Cs3TlCl4 (R3m) was studied in r²SCAN, where its volume per atom equals 41.2 Å³/atom. Within r²SCAN, BaRhCd2F (I4/mmm) is found to have a volume per atom of 23.7 Å³/atom. tetragonal TeCl4 (P41212, tetragonal) was studied in r2SCAN+rVV10, where its formation energy equals -0.76 eV/atom. In experiments on TeCl4 (C2/c), the formation enthalpy is -77.2 kcal/mol (298 K). LaO(IO3) (Pca21) was studied in r2SCAN+D4, where its formation energy equals -1.92 eV/atom. Within r2SCAN+rVV10, SbBr3 (R-3c) is found to have a magnetic moment of 0.00 μB/atom. Within r²SCAN, hexagonal BaSi2 (P6/mmm, hexagonal) is found to have a formation energy of -0.39 eV/atom. Measurements on BaSi2 (Pnma) find a formation enthalpy of -140 kJ/mol (powder, Knudsen effusion vapour pressures). Within HSE, trigonal W3O6(BO3)2 (P31m, trigonal) is found to have a calculated smallest direct gap of 3.70 eV. Within r²SCAN, rhombohedral ZnPtO3 (R-3, rhombohedral) is found to have a calculated E_gap of 2.03 eV. tetragonal CrSbO4 (I41md, tetragonal) was studied in r2SCAN+U, where its average electron effective mass equals 0.39 mₑ. monoclinic Sr2GaGeP (P21/m, monoclinic) was studied in r2SCAN+rVV10, where its formation energy equals -0.87 eV/atom. rhombohedral LuBr3 (R-3, rhombohedral) was studied in r²SCAN, where its average electron effective mass equals 1.55 mₑ. Within r2SCAN+rVV10, MoO3-II (P21/m, monoclinic) is found to have a magnetic moment of 0.00 μB/atom. orthorhombic Ca4NiAu (Pmc21, orthorhombic) was studied in r2SCAN, from the optical spectrum, where its intraband plasma energy ħω_p equals 3.03 eV. Within r²SCAN, orthorhombic TlVO2F2 (Pbcm, orthorhombic) is found to have a volume per atom of 15.8 Å³/atom. rhombohedral KLaO2 (R-3m, rhombohedral) was studied in GW (G0W0@r2SCAN), where its calculated E_gap equals 5.85 eV. Within r²SCAN, HfMoP (P-62m) is found to have a ρ_calc of 10.83 g cm⁻³, a decomposition energy (negative if stable) of -76 meV per atom, an atomisation energy per atom of 6.16 eV/atom and a DOS at the Fermi level of 0.33 per eV per atom.